Calculated properties

| crystal | symmetry | observed | method | volume [Å3/atom] |
|---|---|---|---|---|
| ilmenite sodium bismuthate | R3̄, #148 | volume 14.31 Å³/atom (diffraction) | optB88-vdW | 15.1 |